DFT results

formula & symmetry & case & method & remark & result & experimental value \\
\hline
monoclinic O6 Sb1 Sr2 Y1 & C2/m & on the lattice of Sr2ScSbO6 & evGW0@r2SCAN & - & calculated smallest direct gap 7.396 eV & - \\
cubic Ba2 Bi1 Ga1 O6 & Fm3̄m & - & B1WC & - & calculated band gap 0.55 eV & - \\
cubic Li1 Os1 Sn1 V1 & F4̄3m & - & HSE06 & doubtful: it includes the strain energy of another functional's geometry & energy of formation -0.31 eV/atom & - \\
cubic Pb1 Sr2 & Fm3̄m & - & WC & - & energy of formation -0.55 eV/atom & - \\
trigonal As2 Cu2 La1 Sr1 & P3̄m1 & - & PET-OMat-S (machine-learned potential) & - & energy of formation -0.86 eV/atom & - \\
B1 TaC & - & -0.5% biaxial strain in the (110) plane & HSE06 & - & volume 10.9 Å³/atom & unstrained TaC (Fm-3m): volume 11.04 Å³/atom (diffraction) \\
RbAu3Si & R3m & +0.5% biaxial strain in the (11-20) plane & HISS & - & volume 23.5 Å³/atom & - \\
monoclinic Ba9 Se2 Te1 & C2/m & - & r²SCAN & - & longitudinal speed of sound in a polycrystal 2.263 km/s; transverse speed of sound in a polycrystal 1.093 km/s; elastic Debye temperature 95.71 K & - \\
tetragonal Ba1 O6 Pb2 Zr1 & P4mm & - & r²SCAN & without LO-TO splitting & top optical phonon 691 cm-1 & - \\
ZrAl2Si & I-4m2 & - & TPSS & - & energy of formation -0.49 eV/atom & - \\
IrRhPt4Al4 & C2/m & - & rev-vdW-DF2 & doubtful: it includes the strain energy of another functional's geometry & energy of mixing from RhPt2Al2 and IrPt2Al2 in the P-3m1 structure 0.092 meV/atom & - \\
tetragonal Ag2 Hf1 Li1 Na1 S4 & P4̄2m & +1% biaxial strain in the (001) plane & r²SCAN & - & static permittivity 6.5 & - \\
trigonal Ni1 Pt1 Si1 & P3m1 & +3.6% uniaxial strain along [1-100] & GGA-PBEsol & - & phonon-limited resistivity at 300 K 12.7 μΩ cm & unstrained Ni1 Pt1 Si1 (P-62m): resistivity 273 μΩ cm (polycrystal, 300 K, four-probe) \\
tetragonal Br1 Sb1 Sr2 & P4/mmm & - & AM05 & - & calculated band gap 0.16 eV & - \\
hexagonal ordered AgAl₀.₅Ga₀.₅O₂ & P6̄m2 & 2 + 2 superlattice & r²SCAN & - & calculated band gap 1.40 eV & - \\
orthorhombic Ag1 Cu3 Ru2 & Amm2 & - & AM05 & - & density of states within about 0.2 eV of the Fermi level 1.231 states/eV per atom & - \\
orthorhombic CuGeO3 & Pmma & -1.5% uniaxial strain along [010], other dimensions held & HSE06+D3(BJ) & not the ground state & calculated band gap 3.41 eV & unstrained CuGeO3 (Pmma): optical gap 3.5 eV (roughly, at an unstated temperature, from the absorption edge) \\
Sr3Ag2Zn2P4 & P-3m1 & - & HSE06 & - & energy of formation -0.80 eV/atom & - \\
monoclinic Li2 S1 Se3 Si1 Sr1 & Cm & - & r²SCAN & - & lowest optical phonon at the zone centre (negative if imaginary) 82.04 cm⁻¹ & - \\
α-As₂Se₃ & - & -1% uniaxial strain along [001] & LDA & doubtful: it relaxed to a cell whose proportions differ from the given one's by over 8% & volume 22.9 Å³/atom & unstrained As2Se3 (P21/c): volume 25.93 Å³/atom (diffraction) \\
hexagonal Sr1 Te1 & P6₃/mmc & - & r2SCANh & - & calculated band gap 2.78 eV & Sr1 Te1 (Fm-3m): smallest direct gap 3.6 eV (optical spectroscopy) \\
CsBC & P63/mmc & - & GGA-PBEsol & - & density of states within about 0.2 eV of the Fermi level 0.102 states/eV per atom; shear modulus (Hill average) 84.68 GPa; Young's modulus (Hill average) 203.4 GPa; elastic constant C11 344.8 GPa; elastic constant C12 98.03 GPa; elastic constant C13 -0.85 GPa & - \\
tetragonal Al2 Cu1 Ti1 & I4̄m2 & - & LDA & - & density of states within about 0.2 eV of the Fermi level 0.730 states/eV per atom; mean Fermi velocity 3.756 10⁵ m/s & - \\
orthorhombic B3 In2 P2 Sb3 & Imm2 & - & AM05 & doubtful & density of states within about 0.2 eV of the Fermi level 0.190 states/eV per atom & - \\
ReB2-type RuB₂ & - & +2% uniaxial strain along [0001] & r²SCAN & - & density of states within about 0.2 eV of the Fermi level 0.348 states/eV per atom; uniaxial stress, positive in tension 14.93 GPa & - \\
rhombohedral Ag3 S3 Se1 V1 & R3m & - & LDA & - & energy of formation -0.39 eV/atom & - \\
tetragonal Cd4 S5 Sn1 & I4/mmm & - & PET-MAD-S 1.6 (machine-learned potential) & - & lowest optical phonon at the zone centre (negative if imaginary) 42.74 cm⁻¹ & - \\
Sc6InYN8 & R3m & - & PET-OMat-S+D3(BJ) (machine-learned potential) & - & energy of formation -1.80 eV/atom & - \\
rhombohedral Ag1 B1 & R3̄m & - & r²SCAN & - & volume 12.3 Å³/atom & - \\
monoclinic As1 Cl1 Hg3 I2 & Pm & - & PBEsol+SOC & - & elastic Debye temperature 100.1 K & - \\
rhombohedral In2 O6 Sn1 Zn1 & R3 & - & HSE06 & - & calculated smallest direct gap 3.002 eV & - \\
monoclinic Cl3 In1 & C2/m & - & r2SCAN+D3(BJ) & - & energy of formation -1.45 eV/atom & formation enthalpy -128.5 kcal/mol, or -1.393 eV/atom (298 K) \\